Computed values

Crystal, Symmetry, System, Functional, Remark, V/N [Å³ per atom], observed
orthorhombic NbPb₂ScO₆, Amm2, -, LDA, -, 13.2, -
Ni9InSn2, P4/mmm, -, GGA-PBEsol, -, 12.4, -
orthorhombic strontium stannate (SrSnO₃), Imma, -, HSE, -, 13.2, SrSnO3 (Pnma): volume 13.13 Å³/atom (diffraction)
rhombohedral Al₅GaInSb₇, R3m, -, PET-OMat-S (machine-learned potential), -, 31.0, -
tetragonal In₂CdGeAs₄, I-42m, -, r²SCAN, -, 26.9, -
trigonal GaB₅P₆, P3m1, -1.5% biaxial strain parallel to (10-10), SevenNet-l3i5 (machine-learned potential), -, 12.6, -
hexagonal Ga₂Pt₄TaSc, P-6m2, pressure: 3 GPa, HSE, -, 16.4, -
Ag4Ba2SrCaBi4, C2/m, -, HSE, -, 31.0, -
monoclinic CdAuTlS₂, P2/c, -, r²SCAN, -, 26.1, -
tetragonal In₄O₃, I4/mmm, -, OFR2, -, 16.2, -
AuBe5-type Ni₅U, -, -, PET-OMat-S (machine-learned potential), -, 12.8, -
monoclinic Ga₂AlCu₃Te₆, Cm, "Cm-ordered, unlike-pair fraction 33%", r²SCAN, -, 27.6, -
tetragonal PdPt₂Co, P4/mmm, ↑↑ spin arrangement, LDA, -, 13.5, -
stannite SnCdCu₂Te₄, -, -2.4% biaxial strain parallel to (110), BEEF-vdW, -, 31.2, -
cubic ZnPtTaLi, F-43m, -, GGA-PBEsol, -, 14.2, -
NbAgGe2, P4/nmm, -, HSE, -, 16.6, -
LiMnPO5, P-1, -, MACE-MPA-0 (machine-learned potential), -, 10.5, -
monoclinic Ta₃V₂Si₄, P2₁/c, -, r²SCAN, -, 14.4, -
SiI3At, Pmn21, at 2 GPa, rev-vdW-DF2, -, 36.7, -
InAl3PAs3, Pmm2, -2.4% uniaxial strain along [001], MACE-MPA-0+D3(BJ) (machine-learned potential), -, 23.2, -
Co3Al2, P4/mmm, -, GGA-PBEsol, -, 11.1, -
trigonal GaReMoC, P-3m1, -, GGA-PBEsol, -, 12.7, -
monoclinic Pb₂S₃, P2₁/c, pressure: 0.5 GPa, r²SCAN, -, 25.6, -
Co, Fm-3m, -, GGA-PBEsol, -, 10.4, volume 11.13 Å³/atom (diffraction)
rhombohedral MoTiSi₆C₈, R3m, pressure: 10 GPa, GGA-PBEsol, -, 10.5, -
monoclinic PbCdAu₂S₃Te, Cm, -, HISS, -, 26.5, -
tetragonal CoIrSc₂, I4₁/amd, -, GGA-PBEsol, -, 15.5, -
Fe2Pt3Mn2, C2/m, -, GGA-PBEsol, not the ground state, 13.6, -
hexagonal Al₃Pd₂Hf₃, P-62m, -1% [1-100] uniaxial strain, GGA-PBEsol, -, 17.9, -
hexagonal TiHfAsSb, P6₃mc, -, revTPSS, -, 20.4, -
tetragonal GaCd₂LiS₄, I-4, +4.5% biaxial strain parallel to (001), r²SCAN, -, 23.0, -
tetragonal AgRbC₂, P4₂/mmc, -, r²SCAN, -, 26.9, -